{"formula": "La3Os", "sg": "Pnma", "xc": "r2SCAN", "σ_abs/V for a small spherical nanoparticle in water at λ = 400–700 nm [μm²/μm³]": 15, "σ_abs/V for a small spherical nanoparticle in water at λ = 700–1350 nm [μm²/μm³]": 4.9}
{"formula": "Nb2BAs", "sg": "P63/mmc", "xc": "r2SCAN", "atomic volume [Å³ per atom]": 15}
{"formula": "K3Pd3P2", "sg": "R-3m", "xc": "r2SCAN", "reflectance (λ = 450 nm) [%]": 15, "reflectance (λ = 550 nm) [%]": 32, "reflectance (λ = 633 nm) [%]": 33, "reflectance (λ = 650 nm) [%]": 35}
{"formula": "C14H20AuNS", "sg": "P-1", "xc": "r²SCAN+rVV10", "atomic volume [Å³ per atom]": 9}
{"formula": "Yb4O4Se3", "sg": "C2/m", "xc": "r2SCAN", "calculated band gap [eV]": 0.0}
{"formula": "Rb2AuO2", "sg": "I4/mmm", "xc": "r²SCAN+rVV10", "pressure coefficient of the band gap dE_g/dP [meV/GPa]": -11.1, "calculated slope of E_g versus the natural logarithm of volume [eV]": 0.34, "calculated derivative of the smallest direct gap with respect to ln V [eV]": 0.03, "fractional change in magnetic moment per fractional change in volume": 0.23, "incompressibility K [GPa]": 30.8}
{"formula": "BaCuVTe3", "sg": "Cmcm", "xc": "r²SCAN+rVV10", "Fermi-level DOS projected onto Ba 5d orbitals (per eV per Ba atom)": 0.066, "Fermi-level DOS projected onto Cu 3d orbitals (per eV per Cu atom)": 0.21, "Fermi-level DOS projected onto V 3d orbitals (per eV per V atom)": 1.57, "Fermi-level DOS projected onto Te 5s orbitals (per eV per Te atom)": 0.005, "Fermi-level DOS projected onto Te 5p orbitals (per eV per Te atom)": 0.28}
{"formula": "Ca4CuIn", "sg": "C2/c", "xc": "r2SCAN", "abs(C_Q) for In [MHz]": 138, "max. NQR freq. (In) [MHz]": 22.2}
{"formula": "GdScO3", "sg": "R-3c", "xc": "r2SCAN", "O 2p PDOS per atom integrated over occupied states": 4.9, "oxygen 2p band centre (filled states only, valence band top at zero) [eV]": -1.88}
{"formula": "DyPtIn", "sg": "P-62m", "xc": "r2SCAN", "average Dy Bader charge [e]": 1.63, "average Pt Bader charge [e]": -1.75, "average In Bader charge [e]": 0.11}
{"formula": "double perovskite Sr2CaIrO6", "xc": "r2SCAN", "highest spin moment in any atom-centred sphere [Bohr magnetons]": 1.17, "average spin splitting within 1 eV below the valence band maximum [eV]": 0.016, "mean spin-splitting energy over the first 1 eV of the unoccupied bands [eV]": 0.011, "stabilization energy of the best altermagnetic state over the best competing magnetic state [meV per magnetic atom]": 0.2, "experiment": "ordered moment 1.33 μB (powder, for Ir, neutron diffraction)"}
{"formula": "AgPb(BF4)F2", "sg": "P1", "xc": "r²SCAN shifted to the HSE06 gap + spin-orbit coupling", "photon energy at which the direct absorption coefficient reaches 1 μm⁻¹ [eV]": 4.76, "calculated absorption edge offset above E_g [eV]": 0.08, "photon energy at which the direct absorption coefficient reaches 10 μm⁻¹ [eV]": 5.78, "direct optical absorption coefficient α at λ = 589 nm [per μm]": 0.00, "theoretical maximum power conversion efficiency of a 0.5 μm thick solar cell from direct absorption [%]": 0.0}
{"formula": "Na4BaSi2Se6", "sg": "C2", "xc": "r²SCAN+rVV10 shifted to the HSE06 gap", "RI (long-wavelength limit)": 2.19, "electronic contribution to the dielectric constant": 4.80, "refractive index at 589 nm": 2.30, "double refraction at long wavelengths": 0.111, "589 nm birefringence": 0.124, "Abbe number V_d": 15}
{"formula": "C12H18BaN8O10", "sg": "C2", "xc": "HSE06", "calculated minimum direct band gap [eV]": 4.20, "calculated E_g (with SOC) [eV]": 4.19}
{"formula": "CsRbFeI4", "sg": "P-1", "xc": "r²SCAN+U+rVV10", "magnitude of the Fe spin magnetic moment with spin-orbit coupling [Bohr magnetons]": 3.57}
{"formula": "LiCaPaF8", "sg": "I-4", "xc": "r2SCAN", "atomic volume [Å³ per atom]": 14}
{"formula": "Sb2S3", "sg": "C2/m", "xc": "r²SCAN+rVV10 shifted to the HSE06 gap", "RI (long-wavelength limit)": 3.20, "electronic contribution to the dielectric constant": 10.2, "refractive index at 589 nm": 3.79, "double refraction at long wavelengths": 0.597, "589 nm birefringence": 0.960, "photon energy at which the direct absorption coefficient reaches 1 μm⁻¹ [eV]": 1.82, "experiment": "Sb2S3 (Pnma): electronic permittivity 9.5 (along c, 320 K, infrared reflectance); Sb2S3 (amorphous): refractive index 3.148 (at 633 nm, ellipsometry); Sb2S3 (stibnite, Pnma): size of the birefringence 0.61 (single crystal, at 610 nm, difference of two measured principal indices)"}
{"formula": "RbAgPS3", "sg": "C2/m", "xc": "r²SCAN + spin-orbit coupling", "electronic band gap at the r2SCAN+SOC level [eV]": 2.05}
{"formula": "ZrIr3B2", "sg": "P6/mmm", "xc": "r2SCAN", "average Bader volume of Zr [Å3]": 13.8, "average Bader volume of Ir [Å3]": 16.9, "average Bader volume of B [Å3]": 6.5}
{"formula": "YCu4Au", "sg": "F-43m", "xc": "r2SCAN", "average Y Bader charge [e]": 1.71, "average Cu Bader charge [e]": -0.21, "average Au Bader charge [e]": -0.88}
{"formula": "zinc-blende GaAs", "sg": "F-43m", "xc": "r2SCAN", "C11 [GPa]": 117, "C12 [GPa]": 50.0, "C44 [GPa]": 60.4, "experiment": "C11 118.8 GPa (zinc blende), C12 53.72 GPa (single crystal, 300 K), C44 59.44 GPa (single crystal, 300 K)"}
{"formula": "Ba6Ga2NF", "sg": "Fm-3m", "xc": "r²SCAN+rVV10", "real dielectric function ε_1(633 nm)": 1.5, "absorptive part ε_2 of the complex permittivity for 633 nm light": 9.9}
{"formula": "NbNiSi", "sg": "Pnma", "xc": "r2SCAN", "calculated band gap [eV]": 0.0}
{"formula": "GdAu", "sg": "Cmcm", "xc": "r2SCAN", "principal EFG component V_zz at the Gd site [×10²¹ V/m²]": 3.03, "EFG asymmetry parameter η at the Gd site": 0.99, "abs(C_Q) for Gd [MHz]": 93.1, "max. NQR freq. (Gd) [MHz]": 53.6}
{"formula": "YHf2Ga2", "sg": "P4/mbm", "xc": "r2SCAN", "plasma frequency [eV]": 4.15, "square root of the mean-square Fermi velocity [×10⁵ m/s]": 4.31, "product of electrical resistivity ρ and carrier mean free path λ [×10⁻¹⁶ Ω m²]": 12.9, "lowest Drude plasma frequency [eV]": 3.18, "largest intraband plasma frequency [eV]": 5.60, "ρλ along the most favorable axis [×10⁻¹⁶ Ω m²]": 7.90}
{"formula": "HfFeB2", "sg": "Pnma", "xc": "r2SCAN", "principal EFG component V_zz at the Hf site [×10²¹ V/m²]": -4.88, "EFG asymmetry parameter η at the Hf site": 0.98, "abs(C_Q) for Hf [MHz]": 398, "max. NQR freq. (Hf) [MHz]": 76.4, "principal EFG component V_zz at the Fe site [×10²¹ V/m²]": 4.38, "EFG asymmetry parameter η at the Fe site": 0.37}
{"formula": "TiSn(PO4)2", "sg": "P21/m", "xc": "r2SCAN", "formation energy [eV atom⁻¹]": -2.4}
{"formula": "YIn8", "sg": "I4/mmm", "xc": "r2SCAN", "Y 4d PDOS per atom integrated over occupied states": 2.2, "occupied Y 4d band centre relative to E_F [eV]": -2.35, "In 5s PDOS per atom integrated over occupied states": 1.2, "occupied In 5s band centre relative to E_F [eV]": -4.89, "In 5p PDOS per atom integrated over occupied states": 1.8, "occupied In 5p band centre relative to E_F [eV]": -3.55}
{"formula": "MoCrB2", "sg": "Amm2", "xc": "r2SCAN", "shortest B–B distance [Å]": 1.81, "nearest-neighbour bond length d(Cr–B) [Å]": 2.25, "nearest-neighbour bond length d(Mo–B) [Å]": 2.27}
{"formula": "SbPS", "sg": "P1", "xc": "r²SCAN+rVV10 shifted to the HSE06 gap", "calculated absorption edge offset above E_g [eV]": 0.30, "photon energy at which the direct absorption coefficient reaches 10 μm⁻¹ [eV]": 2.21, "direct optical absorption coefficient α at λ = 589 nm [per μm]": 4.7, "theoretical maximum power conversion efficiency of a 0.5 μm thick solar cell from direct absorption [%]": 20.0}
{"formula": "HfZr2Ir", "sg": "I-42m", "xc": "r2SCAN", "electronic density of states N(E_F) with SO coupling [per eV per atom]": 0.96, "spin-orbit-corrected cohesive energy E_coh [eV atom⁻¹]": 6.48}
{"formula": "Zr2Zn15Al2", "sg": "R-3m", "xc": "r2SCAN", "worst-axis resistivity scaling figure of merit ρ_0 × λ [×10⁻¹⁶ Ω m²]": 22.5}